Simulation summary

tetragonal LaCo2As2 (lanthanum cobalt arsenide) (space group I4/mmm) was studied in PBE, where its largest atom-resolved magnetic moment equals 0.79 Bohr magnetons, its saturation magnetic polarisation J_s equals 0.22 T, its spin polarization ratio at the Fermi energy (absolute value) equals 3 % and its energy of the lowest non-ferromagnetic order relative to the ferromagnetic state equals 14 meV per magnetic atom. Measurements on it find a saturation moment per atom of 0.2 μB (single crystal, 2 K, magnetization against field). Within r²SCAN+U, orthorhombic Fe2O(AsO4) (space group Pnnm) is found to have a total magnetic moment per atom of 0.00 μB per atom.